First-principles data

compound; space group; case; theory; remark; volume [Å³ per atom]; lab value
Au₄In₃Sb₃; P3m1; +1% biaxial strain in the (0001) plane; GGA-PBEsol; -; 23.8; -
Ti₃Cu; Pm3̄m; -; EAM (force field); -; 16.4; Ti3Cu (P4/mmm): volume = 15.53 Å³/atom (diffraction)
BaTeP2O8; C2/m; -; MACE-MPA-0 (machine-learned potential); -; 15.7; -
Hg₂Mg₅S₇; I4̄m2; -; HSE; -; 23.6; -
Zr₂CuAsP; P3m1; at 10 GPa; HSE; -; 16.0; -
B₃P₂As; Pmm2; at 16 GPa; GGA-PBEsol; -; 11.2; -
Ca₃AlNSb₂; Immm; -; GGA-PBEsol; -; 22.5; -
PtNi8; I4/mmm; spins ferromagnetic; GGA-PBEsol; -; 11.0; -
CaSn₂Bi₂; R3̄m; -; HSE; -; 32.5; -
SrZn₅; F4̄3m; -; GGA-PBEsol; -; 18.2; SrZn5 (Pnma): volume = 19.59 Å³/atom (diffraction)
TiMoSe₄; Cmm2; -; SCAN+rVV10; -; 21.5; -
As2SSe2; R-3m; at 8 GPa; PBEsol+D3(BJ); -; 19.0; -
Pt₂Ge₂TeSe; P2₁; +1% uniaxial strain along [010]; PET-OMAD-S (machine-learned potential); -; 19.5; -
LiVRuSi; F4̄3m; -; SG4; -; 12.2; -
SiO₂; I4₁/amd; +0.5% uniaxial strain along [100]; r²SCAN; -; 20.0; unstrained SiO2 (P3221): volume = 12.56 Å³/atom (diffraction)
SnS; Pm3̄m; -; WC; -; 20.9; SnS (Pnma): volume = 24.19 Å³/atom (diffraction)
C₃H₃IN₂O₃; P2₁/m; at 4.5 GPa; rVV10; -; 10.5; -
MgCdSSe; R3m; -; GGA-PBEsol; -; 25.3; -
Ga₂Al₂P₃Sb; Cm; -; GFN1-xTB (tight binding); -; 22.9; -
SnCd₃Se₄; Pmmm; -; PET-OMat-S (machine-learned potential); -; 24.7; -
TaNb₃As₂N₂; Cm; at 1.5 GPa; r²SCAN; -; 14.0; -
TiMoCo₆; P6̄m2; -; GGA-PBEsol; -; 11.1; -
fcc Sb; Fm-3m; -; vdW-DF3-opt1; -; 26.9; volume = 24.49 Å³/atom (diffraction)
MgMnTeO₆; P312; -; PET-OMat-S (machine-learned potential); not the ground state; 11.2; -
Cd₂Zn₃STe₄; R3m; -; GGA-PBEsol; -; 28.5; -
HfRh₅; Cmmm; -; PET-OMAD-S (machine-learned potential); -; 14.3; -
Au₄Ag₂Cd₃; C2/m; -0.8% biaxial strain in the (010) plane; MACE-MPA-0 (machine-learned potential); -; 19.3; -
Ge₂As₂Te₅; P3̄m1; +1.5% uniaxial strain along [0001]; rev-vdW-DF2; -; 27.9; -
C₄H₃F₂N; Pbca; at 3 GPa; rVV10; -; 8.8; C4H3F2N (Pbca) at ambient pressure: volume = 10.40 Å³/atom (120 K, diffraction)
Al₂Ga₃As₅; Imm2; -; GFN1-xTB (tight binding); -; 23.1; -
NaIn₂LaP₂; P3̄m1; -; r²SCAN; -; 23.1; -
Fe₅Co₆In; Immm; -; GGA-PBEsol; -; 11.6; -